Calculated properties

HSE06+D3 run on C18H4Cl4N4S4 (P-1, #2), at 2 GPa finished: lattice constant a = 5.924 Å, unit-cell parameter b = 7.423 Å, unit-cell parameter c = 10.15 Å, theoretical density = 2.123 g/cm3, mean nearest-neighbor separation = 1.363 Å, d_min(Cl–first shell) = 1.700 Å; vs measured: C18H4Cl4N4S4 (P-1): a = 6.1, b = 7.63, c = 10.25 Å (single crystal, single-crystal X-ray diffraction, on the paper's own axes)
r2SCAN run on WRu2Pt (Amm2) finished: lattice constant a = 3.842 Å, unit-cell parameter b = 7.786 Å, unit-cell parameter c = 7.806 Å, theoretical density = 16.53 g/cm3, mean nearest-neighbor separation = 2.634 Å, d_min(W–first shell) = 2.578 Å
HSE06+D3 run on C8H16N2O8S2 (P-1, #2) finished: lattice constant a = 5.253 Å, unit-cell parameter b = 6.540 Å, unit-cell parameter c = 10.40 Å, theoretical density = 1.693 g/cm3, mean nearest-neighbor separation = 1.142 Å, d_min(H–first shell) = 1.024 Å; vs measured: a = 5.254, b = 6.59, c = 10.342 Å (single crystal, 125 K, single-crystal X-ray diffraction, on the paper's own axes)
HSE06 run on AgGaSe2O8 (C2/m, #12), +3.6% uniaxial strain along [001] finished: lattice constant a = 8.307 Å, unit-cell parameter b = 5.381 Å, unit-cell parameter c = 7.870 Å, theoretical density = 4.381 g/cm3, mean nearest-neighbor separation = 1.714 Å, d_min(Ga–first shell) = 1.935 Å